Simulation summary

formula & symmetry & case & theory & remark & result & experiment \\
\hline
CoIr2Si6 & Immm & - & PET-OMat-S (machine-learned potential) & - & mean atomic volume 14.7 Å³/atom & - \\
As$_4$S$_3$Se$_3$ & Cm & isolated sheet, 2L & DFT (LDA) & doubtful & ionization energy 5.29 eV & - \\
beta-lutetium disilicate & - & - & DFT (r2SCAN) & - & calculated band-gap energy 5.31 eV & optical gap = 7.15 eV (10 K, exciton peak in synchrotron VUV luminescence excitation) \\
PtSeTe & P3m1 & (11$\bar{2}$0) face, d$_{slab}$ = 5.9 Å & DFT-PBEsol & - & mean distance to the closest neighbouring atom 2.510 Å; film thickness (nucleus to nucleus) 3.730 Å; min. internuclear distance 2.426 Å & - \\
MnNiCl4 & - & In substituting for Mn in a sheet, 16.7% In & DFT-PBEsol & - & cell spin magnetic moment 36 μ_B; largest single-site spin moment (m$_{max}$) 4.289 μ_B & - \\
Hf$_5$NbC$_6$ & P$\bar{3}$m1 & Vac$_{C}^{0}$ (site 1 of 3), supercell of 48 atoms & DFT (r2SCAN) & - & density of states within about 0.4 eV of the Fermi energy 0.215 states/eV per atom & - \\
HfPtS2Te2 & Pm & sheet, 2 layers & PBE+D3(BJ) & - & cleavage energy 0.55 J/m^2 & - \\
NbSiAs & - & thin (100)-oriented layer, ≈10-Å-thick layer & WC & - & calculated band-gap energy 0.00 eV & - \\
ZrSi2-type hafnium disilicide & - & (001) face, d$_{slab}$ = 9.1 Å & DFT (r2SCAN) & - & E$_{vac}$ − E$_F$ 4.39 eV & HfSi2 (Cmcm): work function = 4.51 eV (298 K) \\
Ag$_2$In$_3$ & - & thin (0001)-oriented layer, ≈12-Å-thick layer & DFT-PBEsol & - & a 4.693 Å; mean distance to the closest neighbouring atom 2.863 Å; out-of-plane distance between the outermost atoms 10.07 Å & - \\
CdZnS$_2$ & R3m & (11$\bar{2}$0) face, d$_{slab}$ = 3.9 Å & PW91 & - & E$_{vac}$ − E$_{CBM}$ 3.42 eV & - \\
CoCu2 & Fm-3m & (111) surface, 9.6 Å film & DFT-PBE & doubtful: the cells may differ in a second way, such as a distortion that only some of them made, so their differences needn't come from the stated change & density of states within about 0.2 eV of the Fermi energy 1.317 states/eV per atom; spin polarization around the Fermi energy -72.77 %; largest single-site spin moment (m$_{max}$) 1.846 μ_B & - \\
ZB indium(III) phosphide & - & (110) face, d$_{slab}$ = 12.5 Å & PBE+D3(BJ) & - & calculated band-gap energy 1.17 eV & bulk InP (F-43m): band gap = 1.34 eV (298 K) \\
NiFe & Cmmm & (010) face, d$_{slab}$ = 16.1 Å & DFT-PBE & - & surface energy γ 2.23 J/m^2 & - \\
zinc-blende gallium(III) antimonide & F$\bar{4}$3m & - & vdW-DF-cx & - & calculated band-gap energy 0.00 eV & band gap = 0.75 eV (zincblende, 300 K, direct) \\
AgGaOS & Pmm2 & - & PBE+D3(BJ) & - & formation energy -0.77 eV per atom & - \\